{"compound": "SnAsSe₃", "space_group": "P6₃mc", "system": "ultrathin sheet, number of layers: 2", "method": "r2SCAN meta-GGA", "density of states within about 0.2 eV of the Fermi level [states/eV per atom]": 0.509}
{"compound": "Na₂LiCoH₆", "space_group": "P3̄m1", "system": "neutral Li-on-Co antisite, 60-atom supercell, referenced to the pure elements", "method": "r2SCAN meta-GGA", "formation energy [eV]": 5.2}
{"compound": "MgBe₂P₂", "space_group": "P3̄m1", "system": "(112̄0) facet, film thickness 5.4 Å", "method": "r2SCAN meta-GGA", "electron affinity [eV]": 4.4}
{"compound": "Pb₄Sn₂Mg₂Te₃S₅", "space_group": "P1", "method": "optPBE-vdW", "remark": "doubtful: it includes the strain energy of another functional's geometry", "energy of mixing from Pb2SnMgTe4 and Pb2SnMgS4 in the C2/m structure [meV/atom]": 51.96}
{"compound": "L12 FePt₃", "measured": "ordered moment = 3.3 μB (Cu3Au type, for Fe, 0 K, saturation moment)", "method": "DFT (PBEsol)", "remark": "not the ground state", "density of states within about 0.4 eV of the Fermi level [states/eV per atom]": 1.108, "spin polarisation near the Fermi level [%]": -40.36, "largest spin moment on one atom [μB]": 3.246}
{"compound": "IrRh₂CoAl₄", "space_group": "R3̄m", "method": "SevenNet-0 (machine-learned potential)", "elastic constant C44 [GPa]": 28.28, "Poisson's ratio (Hill average)": 0.414, "longitudinal speed of sound in a polycrystal [km/s]": 5.218, "transverse speed of sound in a polycrystal [km/s]": 1.995, "elastic Debye temperature [K]": 285.1}
{"compound": "TaRh₃", "space_group": "P6₃/mmc", "system": "(0001) facet, film thickness 4.4 Å", "method": "DFT (PBEsol)", "surface energy [J/m2]": 2.6}
{"compound": "Fe3Si", "space_group": "Fm-3m", "system": "Re substituting for Fe (next to 8 Fe), 1 in 24", "method": "r2SCAN-L", "remark": "doubtful: the cell isn't fully relaxed", "density of states within about 0.4 eV of the Fermi level [states/eV per atom]": 0.804, "spin polarisation near the Fermi level [%]": 14.32, "net spin moment of the cell [μB]": 35.85, "largest spin moment on one atom [μB]": 2.582}
{"compound": "Zr₅RuFe₄", "space_group": "P4/mmm", "system": "(101) facet, film thickness 6.2 Å", "method": "DFT (PBEsol)", "surface energy [J/m2]": 2.7}
{"compound": "Rh2O3(II)-type Ga₂O₃", "system": "(100) facet, film thickness 3.7 Å", "measured": "bulk Ga2O3 (β, C2/m): smallest direct gap = 4.9 eV (ARPES)", "method": "vdW-DF-cx", "calculated smallest direct gap [eV]": 1.944}
{"compound": "MoPt3", "space_group": "P4/mmm", "system": "neutral Pt-on-Mo antisite, 36-atom cell", "method": "OFR2", "density of states within about 0.4 eV of the Fermi level [states/eV per atom]": 0.841}
{"compound": "MgCu₂SnSe₄", "space_group": "P4̄2m", "system": "I incorporated on the Se sublattice, 1 in every 16 substituted", "method": "DFT (PBEsol)", "remark": "doubtful: the average over energy may be far from the value at the Fermi level itself, and can even change the other way", "density of states within about 0.4 eV of the Fermi level [states/eV per atom]": 0.146}
{"compound": "Mn₂CuGe", "space_group": "P4/mmm", "system": "neutral Cu-on-Mn antisite, 32-atom supercell, referenced to the pure elements", "method": "r2SCAN meta-GGA", "formation energy [eV]": 0.2}
{"compound": "Ca2ZrO4", "space_group": "Pbam", "system": "(010) surface, 14.7 Å film", "method": "HSEsol", "electron affinity [eV]": 1.1}
{"compound": "Mg₂Pd₉In", "space_group": "P4/mmm", "system": "Ag incorporated on the In sublattice, 1 in every 4 substituted", "method": "rMS-RPBEl", "density of states within about 0.4 eV of the Fermi level [states/eV per atom]": 0.839}
{"compound": "Sr₃HfAl₂O₉", "space_group": "P3̄m1", "system": "neutral Sr vacancy (site 1 of 2), 45-atom supercell", "method": "WC", "density of states within about 0.4 eV of the Fermi level [states/eV per atom]": 0.676}
{"compound": "Fe5Ge3", "space_group": "Im-3m", "method": "MACE-MPA-0 (machine-learned potential)", "Poisson's ratio (Hill average)": 0.308, "longitudinal speed of sound in a polycrystal [km/s]": 5.234, "transverse speed of sound in a polycrystal [km/s]": 2.757, "elastic Debye temperature [K]": 400.2}
{"compound": "cubic ZrAl₃", "system": "(111) facet, film thickness 4.7 Å", "method": "DFT (PBEsol)", "surface energy [J/m2]": 1.5}
{"compound": "GaAlN2", "space_group": "Cm", "system": "(010) surface, 7.9 Å film", "method": "rev-vdW-DF2", "calculated smallest direct gap [eV]": 2.164}
{"compound": "InTaOBr4", "space_group": "C2", "system": "sheet, 2 layers", "method": "HSEsol+SOC", "ionization potential [eV]": 6.6}
{"compound": "Mg₃Hf₂TaN₆", "space_group": "C2/m", "system": "neutral Mg vacancy (site 2 of 2), 36-atom supercell, referenced to the pure elements", "method": "DFT (PBEsol)", "formation energy [eV]": 2.3}
{"compound": "Y2Pt4InGa", "space_group": "P-3m1", "system": "(10-10) surface, 11.5 Å film", "method": "r2SCAN+D3(BJ)", "work function [eV]": 3.7}
{"compound": "Rb₂PtTe₂", "space_group": "Immm", "system": "(100) facet, film thickness 6.0 Å", "method": "DFT (PBEsol)", "work function [eV]": 3.4}
{"compound": "Pt₂AuZn₃", "space_group": "P4/mmm", "system": "(110) facet, film thickness 8.0 Å", "method": "r2SCAN meta-GGA", "remark": "doubtful", "density of states within about 0.2 eV of the Fermi level [states/eV per atom]": 0.326}
{"compound": "Ba7Sr4Ca", "space_group": "P-3m1", "system": "(10-10) surface, 5.8 Å film", "method": "r2SCAN+D3(BJ)-ATM", "calculated band gap [eV]": 0.0}
{"compound": "CsRbHCl", "space_group": "R3m", "system": "(11-20) surface, 9.1 Å film", "method": "DFT (PBEsol)", "electron affinity [eV]": 0.8}
{"compound": "full-Heusler TiRu₂Si", "system": "(110) facet, film thickness 10.5 Å", "method": "r2SCAN+SOC", "surface energy [J/m2]": 2.7}
{"compound": "YHfNi₂Al₄", "space_group": "Amm2", "method": "AM05", "density of states within about 0.2 eV of the Fermi level [states/eV per atom]": 0.290}
{"compound": "RbAgZnS2", "space_group": "Cmme", "measured": "RbAgZnS2 (alloy, I4/mmm): band gap = 2.05 eV (UV-vis diffuse reflectance)", "method": "HSE06 hybrid DFT", "calculated widest gap near the Fermi level [eV]": 2.897, "calculated gap between filled and empty levels [eV]": 2.897}
{"compound": "BaSeS", "space_group": "Cmcm", "system": "ultrathin sheet, number of layers: 2", "method": "GLLB-SC", "calculated smallest direct gap [eV]": 2.684}
{"compound": "Fe₂Co₅Si", "space_group": "Pbam", "system": "(100) facet, film thickness 7.2 Å", "method": "DFT (PBEsol)", "work function [eV]": 4.3}
{"compound": "La₂YMn₄Sn₄", "space_group": "Immm", "method": "HSE06 hybrid DFT", "remark": "not the ground state; doubtful: it includes the strain energy of another functional's geometry", "formation energy [eV/atom]": -0.5}